crystal; space group; case; method; remark; calculated minimum direct band gap [eV]; measured
Ga3AlSeTe5(010) slab; Cm, no. 8; 4.1 Å thick; HSE; -; 2.343; -
MgB2S4; I4/m; (101) surface, 12.3 Å film; HSE; -; 3.377; -
Cs2PbF6; P-3m1; (11-20) surface, 6.4 Å film; HSE; -; 5.999; -
Cs2CaCdI6; -; slab model of the (10-10) surface, approx. thickness 7 Å, Br instead of the outermost I; HISS; -; 4.271; -
WMoO6; Pm; -; LDA; -; 2.364; -
rock-salt SnSe(110) slab; -; 8.4 Å thick; revTPSS; -; 0.799; bulk SnSe (orthorhombic, Pnma): smallest direct gap 1.2 eV (300 K)
Mg2Cd2S3Se(010) slab; Cm, no. 8; 6.2 Å thick; HSE; -; 3.320; -
AcAt3; -; slab model of the (0001) surface, approx. thickness 12 Å, Br instead of the outermost At; GGA-PBEsol; -; 2.229; -
ordered Si0.5Sn0.5(110) slab; I2_13, no. 199; slab thickness 10.1 Å, H-passivated; MGGAC; -; 0.507; -
MgZn3SeTe3(010) slab; Cm, no. 8; 4.3 Å thick; BEEF-vdW; -; 2.606; -
In5Ga3Te2Se6; Cm, no. 8; -; rVV10; doubtful: the gap is so narrow that the bands may be crossed or inverted; 0.053; -
CsLiCd3O4; Cm; (010) surface, 5.6 Å film; r²SCAN; -; 1.284; -
In4GaAsSb4; I-4m2; (100) surface, 6.7 Å film; BEEF-vdW; -; 0.267; -
Tl2ZnF4; I4/mmm; (100) surface, 4.1 Å film; HISS; -; 6.180; -
La2NBi(100) slab; P4/nmm, no. 129; 9.5 Å thick; r²SCAN+SOC; -; 0.455; -
Zr5Te4(001) slab; I4/m, no. 87; 3.8 Å thick; HSE; -; 0.247; -
Pb3S2Se; P21/m; -; HSE; -; 0.875; -
CuCd2GaS4; Cm; (010) surface, 9.7 Å film; HSE03; -; 1.753; -
InS; R-3m, no. 166; free-standing 2D crystal, 4L; rVV10; -; 0.685; bulk InS (orthorhombic, Pnnm): smallest direct gap 2.58 eV (single crystal, 10 K, optical absorption)
CsNa2H2F; Immm; (010) surface, 6.9 Å film; HISS+SOC; -; 4.405; -
Pb6S2SeTe3(010) slab; C2/m, no. 12; 6.6 Å thick; HISS; -; 0.574; -
ordered YAs0.2Sb0.8(100) slab; I4/mmm, no. 139; 4.3 Å thick; r²SCAN; -; 1.292; -
RbBa2TaO5(100) slab; Immm, no. 71; 4.0 Å thick; HSE03; -; 3.106; -
SrTiN2; -; slab model of the (100) surface, approx. thickness 10 Å, Hf instead of the outermost Ti; HSE; -; 2.117; -
CaHOF; Pmn2_1, no. 31; -; HSE; -; 6.913; -
Rh2O3(II)-type In2O3; -; -; LDA; -; 0.808; In2O3 (cubic, Ia-3): band gap 2.8 eV (direct)
K2AgCoH6(11-20) slab; P-3m1, no. 164; 11.2 Å thick; HSE; -; 3.240; -
CuCdAlS3; Cm; (010) surface, 7.6 Å film; HISS; -; 3.264; -
Cu2SnBr6; R-3, no. 148; free-standing 2D crystal, 3L; HSE06+D3; -; 1.667; -
Sc2Te3(001) slab; Fddd, no. 70; 12.2 Å thick; HSE; -; 1.363; -
aragonite CaCO3; -; -; HISS; -; 7.272; -
AsSeCl; P2_1/m, no. 11; free-standing 2D crystal, 2L; HSEsol; -; 1.708; -